Calculated properties

C4H4I2CdN2 (space group C2/c); r²SCAN+D3(BJ); static εr 6
BaFeO2H (space group P4/mmm), up-up-down magnetic order; DFT (LDA); density of electronic states g(E) within roughly 0.4 eV on either side of the Fermi level 0.381 states/eV per atom; spin polarization P close to the Fermi level -8.88 %; highest spin moment of any atom 2.415 Bohr magnetons
In4Al3N7 (space group R3m), at the lattice parameters of Sc4Al3N7; r²SCAN+rVV10; electron band mass 0.24 mₑ
Sn3Si5C6Ge2 (space group P3m1); r²SCAN+rVV10; V/N 15 Å³ per atom
SmAgGe (space group Cmc21); PET-OMat-S (machine-learned potential); E_form -0.6 eV atom⁻¹
CuPtAl12 (space group R-3); EAM (force field); C44 35.10 GPa; νH 0.285; longitudinal acoustic velocity (polycrystalline average) 5.378 km s⁻¹; vt (polycrystal) 2.948 km s⁻¹; elastic Debye temperature θD 389.4 K
Cu7Co (space group I4/mmm); PBEsol+DMFT; calculated band gap Eg 0.0 eV
Ba3As2O8 (space group R-3m); DFT-r2SCAN; V/N 16 Å³ per atom; vs lab value: volume 15.63 Å³/atom (diffraction)
Cd3Mg2S4Se (space group Imm2); DFT-PBEsol; E_form -0.9 eV atom⁻¹
NiCo2Pd (space group P3m1); DFT-PBEsol; incompressibility 222 GPa
Ga6InN2As5 (space group Cm); PET-OMat-S (machine-learned potential); elastic Debye temperature θD 322.2 K
InGa3PSb3 (space group Pmm2); DFT-HSE06 (remark: doubtful: it includes the strain energy of another functional's geometry); E_form -0.2 eV atom⁻¹
Nb3Al2Mo4 (space group P-3m1), -1.5% uniaxial strain along [1-100]; vdW-DF; density of electronic states g(E) within roughly 0.2 eV on either side of the Fermi level 0.644 states/eV per atom
Ti4RhCu (space group Cmmm); DFT-r2SCAN; E_form -0.4 eV atom⁻¹
Sr2BO3Br (space group P321); DFT-HSE06; V/N 23 Å³ per atom
MnPd2Li (space group Fm-3m); DFT (LDA); magnetic moment 1.1 μB per atom
WCoGe (space group Pnma); DFT-PBEsol; density of electronic states g(E) within roughly 0.4 eV on either side of the Fermi level 0.737 states/eV per atom
HfNbCPb (space group P-3m1); DFT (LDA); density of electronic states g(E) within roughly 0.2 eV on either side of the Fermi level 0.412 states/eV per atom
Sr2ZnNSb (space group P21/m); DFT-PBEsol; V/N 24 Å³ per atom
CaLaIrCo (space group Amm2); DFT-PBEsol; V/N 23 Å³ per atom
cubic TiAl3; optB88-vdW; incompressibility 98 GPa; vs lab value: TiAl3 (tI8, I4/mmm): bulk modulus 105.6 GPa (polycrystal, average of single-crystal constants)
Fe4P5O13 (space group P-1); DFT-r2SCAN (remark: not the ground state); V/N 13 Å³ per atom
CuCl2, sheet, +1.2% uniaxial strain in its plane, at right angles to a shortest lattice vector; DFT-PBEsol; highest spin moment of any atom 0.464 Bohr magnetons; energy relative to the unstrained structure 0.036 meV/atom; uniaxial stress as force per unit width (positive for tension) 0.117 N/m
K2BaIrO5 (space group Immm); SG4; V/N 16 Å³ per atom